compound  space group  system  theory  remark  result  lab value
CsKMgS2  #115  -  PBE0@PBE  -  calculated bandgap 3.82 eV  -
R8 silicon  #148  (0001) biaxial strain, ε_∥ = +1%, ε_⊥ = 0  SevenNet-0 (machine-learned potential)  -  strain energy 1.576 meV/atom; mean in-plane normal stress in the tension-positive convention 1.355 GPa  -
InI  Cmcm  -  r2SCAN  -  unit-cell edge length a 4.880 angstrom; unit cell dimension b 12.89 angstrom; lattice constant c 4.817 angstrom; density 5.300 g/cm3; average nearest-neighbor distance 3.222 angstrom  a = 4.75, b = 12.76, c = 4.91 Å (diffraction, on the paper's own axes), density = 5.32 g/cm³
alumotantite (aluminium tantalate)  -  biaxially strained by -1% in the (001) plane  PBEsol  doubtful  directional harmonic mean hole mass ⟨1/m_h*⟩⁻¹ 0.953 m0  -
sodium manganese trifluoride  #221  -  LDA+U  -  average electron effective mass 0.54 m0  -
Ba2CeSnO6  #123  -  MACE-MPA-0 (machine-learned potential)  -  lowest zone-centre optic mode frequency (negative when imaginary) -58.22 1/cm  -
BeZn2S2Se  #156  -  PET-OMat-S+D3(BJ) (machine-learned potential)  -  average volume per atom 18.6 A^3/atom  -
Sn2Si3C4Ge  #156  biaxially strained by -2.25% in the (0001) plane  rev-vdW-DF2  -  average volume per atom 14.0 A^3/atom  -